YAl2Ge2 (P-3m1): calculated and measured properties

Lattice constant a: calculated: PBE 4.285 Å; PBEsol 4.243 Å; r2SCAN 4.235 Å | expt.: 4.205 Å (diffraction)
Lattice constant c: calculated: PBE 6.612 Å; PBEsol 6.538 Å; r2SCAN 6.66 Å | expt.: 6.699 Å (diffraction)
Volume: calculated: PBEsol 20.33 Å³/atom; LAK 21.24 Å³/atom; revTPSS 20.51 Å³/atom; MACE-MPA-0 (machine-learned potential) 21.05 Å³/atom; PET-MAD-S 1.6 (machine-learned potential) 20.75 Å³/atom; PET-OMAD-S (machine-learned potential) 20.34 Å³/atom; PBE 21.08 Å³/atom; PET-OMat-S (machine-learned potential) 21.1 Å³/atom; HSE06 20.71 Å³/atom; LDA 19.65 Å³/atom; r2SCAN+rVV10 20.5 Å³/atom; r2SCAN 20.69 Å³/atom; rev-vdW-DF2 21.12 Å³/atom; vdW-DF2 22.6 Å³/atom | expt.: 20.52 Å³/atom (diffraction)